Simulation summary

formula, space group, system, functional, remark, result, measured
WMoSe3Te, P3m1, "neutral Se-on-Mo antisite, 24-atom cell", PBEsol, -, calculated widest gap near the Fermi level 0.333 eV; calculated gap between filled and empty levels 0.000 eV, -
Ga2O3 (gallium sesquioxide), -, "(100)-oriented slab, thickness ~12 Å, Al replacing the outermost Ga atoms", SCAN, -, electron affinity 4.21 eV, -
InGa4Al2Sb7, #1, "Zn(Al) center (site 2 of 2), 1 out of 4", WC, -, calculated gap between filled and empty levels 0.000 eV, -
alpha-Si3N4, P31c, "S substituting for N (site 4 of 4), 1 in 16", r²SCAN, -, net spin moment of the cell 1 μB; largest spin moment on one atom 0.051 μB, -
HfOS (hafnium oxysulfide), #198, "(0 0 1)-oriented surface, slab thickness = 5.6 Å", PBEsol, -, mean distance to the nearest neighbour 2.099 Å; distance between the film's outermost nuclei 4.280 Å; shortest distance between two atoms 1.903 Å, -
CdI2-type hafnium(IV) sulfide, -, "2D form, 1 ML", revPBE, doubtful: it includes the strain energy of another functional's geometry, formation energy -1.56 eV/atom, -
Co (cobalt metal), -, "(0001)-oriented slab, thickness ~8 Å, Pd replacing the outermost Co atoms", PBE, -, magnetic moment 0.94 μB/atom, -
TiNbRuAl2, #107, -, PBEsol, -, volume 15.2 Å³/atom, -
chalcopyrite AgGaSe2, I-42d, "(110) surface, 8.4 Å film", PBEsol, -, mean distance to the nearest neighbour 2.422 Å; distance between the film's outermost nuclei 7.366 Å; shortest distance between two atoms 2.309 Å, -
TiSiO4 (titanium orthosilicate), #216, "neutral V(Si) center, periodic cell with 24 atoms", PBE, -, net spin moment of the cell 4 μB; largest spin moment on one atom 0.694 μB, -
Cu, Fm-3m, "(111) surface, 8.3 Å film", PBE, -, work function 4.75 eV, "work function = 4.9 eV (fcc, (111) face, STM local work function spectroscopy)"
Mg (elemental magnesium), #166, -, PET-OMAD-S (machine-learned potential), -, volume 22.4 Å³/atom, Mg (P63/mmc): volume = 23.24 Å³/atom (diffraction)